Q: What does r²SCAN give for TlF<sub>2</sub> (P6<sub>3</sub>mc, no. 186)?
A: The crystallographic density D<sub>x</sub> is 8.07 g/cm3, the E<sub>hull</sub> (compound itself excluded from the hull) is 21 meV atom⁻¹ and the atomization energy per atom is 3.28 eV/atom.

Q: What does HSE06 give for Gd2Ge2O7 (Fd-3m)?
A: The calculated electronic band gap is 4.7 eV.

Q: What does r²SCAN give for TiSi2O6 (C2/c)?
A: The crystallographic density D<sub>x</sub> is 2.64 g/cm3 and the atomization energy per atom is 6.52 eV/atom.

Task: estimate the r²SCAN result for Au4In7Bi (P-43m).
Answer: total magnetic moment per atom 0.0 μB per atom

Q: What does r²SCAN give for HfNa<sub>2</sub>TeO<sub>6</sub>(11-2) surface (P2<sub>1</sub>/c, no. 14)?
A: The γ<sub>surf</sub> is 1.5 J m-2.

Q: What does RPA, on RPBE's structures give for AgPtPd(0001) surface (P-3m1, no. 164) (sites: 1)?
A: The E<sub>ads</sub>(O) from the RPA is 2.30 eV.

Task: estimate the HSE06 result for Mn<sub>8</sub>BeCa<sub>7</sub>Te<sub>8</sub>O<sub>48</sub> (P3, no. 143) (remark: the magnetic order is undecided).
Answer: maximum local magnetic moment 2.60 μ_B, magnetization 0.00 T and energy gain of the FM state over the most stable alternative spin configuration -2 meV per magnetic atom

Q: What does r²SCAN give for Mo<sub>4</sub>CuLa<sub>2</sub>KO<sub>16</sub> (P1, no. 1)?
A: The crystallographic density D<sub>x</sub> is 4.93 g/cm3, the E<sub>hull</sub> (compound itself excluded from the hull) is 27 meV atom⁻¹ and the atomization energy per atom is 5.83 eV/atom.

Task: estimate the r²SCAN result for YSmGe<sub>2</sub> (Cmcm, no. 63).
Answer: average energy of a set of vacancies 1.75 eV

Task: estimate the r²SCAN result for lanthanum niobate (Cmc2<sub>1</sub>, no. 36).
Answer: total magnetic moment per atom 0.0 μB per atom

Q: What does r²SCAN give for TaTi<sub>2</sub>C<sub>2</sub>N (P-3m1, no. 164)?
A: The formation energy is -1.2 eV/atom.

Q: What does r²SCAN+rVV10 give for Rh<sub>14</sub>KTe<sub>2</sub> (P4/mmm, no. 123)?
A: The volume per atom is 17 Å^3/atom.

Task: estimate the r²SCAN result for Hf<sub>3</sub>GeSi<sub>5</sub> (F222, no. 22).
Answer: K<sub>0</sub> 138 GPa

Task: estimate the r²SCAN+rVV10 result for a neutral S vacancy (V<sub>S</sub>) in Fe<sub>3</sub>CoBa<sub>8</sub>S<sub>16</sub> (Pm, no. 6) (μ_S at the S-rich limit).
Answer: defect formation energy 0.3 eV

Q: What does r²SCAN+rVV10 give for a neutral Te vacancy (V<sub>Te</sub>) in AcCsTe<sub>2</sub> (Fd-3m, no. 227)?
A: The net moment change per monovacancy (ΔM<sub>vac</sub>) is 0.83 μ_B.

Task: estimate the HSE06 result for orthorhombic copper germanate.
Answer: calculated electronic band gap 4.0 eV
As measured, it has an optical gap of 3.5 eV (roughly, at an unstated temperature, from the absorption edge).